Calculated properties

1. Al₃GaAsSb₃ (Amm2, #38), at 2 GPa: PBE0 volume per atom 26.8 Å3/atom
2. Mo₃V (Immm, #71): HSE03 volume per atom 14.8 Å3/atom
3. CuAl₂ (I4₁/amd, #141): DFT (r2SCAN) volume per atom 14.8 Å3/atom; vs experimental value: CuAl2 (I4/mcm): volume = 14.96 Å³/atom (diffraction)
4. ZnCs₂Si (Cmcm, #63): HISS volume per atom 38.4 Å3/atom
5. ZrLiSe₂ (P-3m1, #164): MACE-MPA-0 (machine-learned potential) volume per atom 20.3 Å3/atom
6. SnHgAg₂S₂Te₂ (Fmm2, #42): r2SCAN+D3(BJ) volume per atom 28.6 Å3/atom
7. HgSnSe₂ (P6₃mc, #186): vdW-DF2 volume per atom 36.4 Å3/atom
8. Ga₃AsSb₂ (P3m1, #156), at 8 GPa: GAM volume per atom 25.5 Å3/atom
9. PbSi2CGe2 (P3m1), +2% biaxial strain in the (11-20) plane: hybrid DFT (HSE06) volume per atom 20.9 Å3/atom
10. InCdPS (R3m, #160): DFT (LDA) volume per atom 24.3 Å3/atom
11. ZnMg₂As₂ (P3m1, #156): PET-OMat-S (machine-learned potential) volume per atom 20.5 Å3/atom
12. CsVOBrCl3 (P1): DFT (LDA) volume per atom 24.8 Å3/atom
13. CuLi₂As (P6₃/mmc, #194): DFT (r2SCAN) volume per atom 14.8 Å3/atom
14. metallic rhodium (P6₃/mmc, #194): MEAM (force field) volume per atom 13.7 Å3/atom; vs experimental value: Rh (Fm-3m): volume = 13.75 Å³/atom (diffraction)
15. Ti₂Ag₄SeSTe₄ (Cm, #8): BEEF-vdW volume per atom 30.2 Å3/atom
16. LiZrIrPb (F-43m): MS2 volume per atom 17.2 Å3/atom
17. yttrium disilicide (P6/mmm, #191): MS2 volume per atom 18.8 Å3/atom; vs experimental value: volume = 17.71 Å³/atom (diffraction)
18. Mn₂LaGe₂N (Cmmm, #65), +2% biaxial strain in the (001) plane: hybrid DFT (HSE06) volume per atom 17.4 Å3/atom
19. HfNb3CN3 (P3m1): SevenNet-l3i5 (machine-learned potential) volume per atom 11.4 Å3/atom
20. MoCs₂F₅ (P4/mmm, #123): vdW-DF2 (remark: not the ground state) volume per atom 24.3 Å3/atom
21. Ca4S3Se (Pm-3m): DFT (r2SCAN) volume per atom 23.9 Å3/atom
22. AlRhIrMg (F-43m, #216): rev-vdW-DF2 volume per atom 14.0 Å3/atom
23. Sr2ScNbO6 (Fm-3m): DFT-PBEsol volume per atom 13.1 Å3/atom
24. SnSr₂BaO (P4/mmm, #123): PET-OMAD-S (machine-learned potential) volume per atom 28.3 Å3/atom
25. W₃Ti (C2/m, #12): DFT (r2SCAN) volume per atom 15.8 Å3/atom
26. TaWV2C4 (P2/m): optB88-vdW volume per atom 10.0 Å3/atom
27. AlBN₂ (P-4m2, #115), at 5 GPa: DFT-PBEsol volume per atom 7.9 Å3/atom
28. Zn2Cu (P4/nmm), -3.6% biaxial strain in the (001) plane: HISS volume per atom 13.4 Å3/atom
29. CaSnTe2 (P4/mmm): PET-OMat-S (machine-learned potential) volume per atom 33.0 Å3/atom
30. Fe₂Pt₅Pd (I4/mmm, #139): EAM (force field) (remark: not the ground state) volume per atom 13.9 Å3/atom
31. 3R-tungsten diselenide, +1% biaxial strain in the (0001) plane: r2SCAN+D3(BJ) volume per atom 20.9 Å3/atom; vs experimental value: unstrained WSe2 (P63/mmc): volume = 20.26 Å³/atom (diffraction)
32. AlLaTe₂ (Pm, #6): r2SCAN+SOC volume per atom 29.8 Å3/atom